Computed values

Ca$_2$CdTeO$_6$ (space group #146) / B3LYP / calculated E$_g$ 4.01 eV [experiment: Ca2CdTeO6 (P21/c): band gap = 3.9 eV (powder, diffuse reflectance)]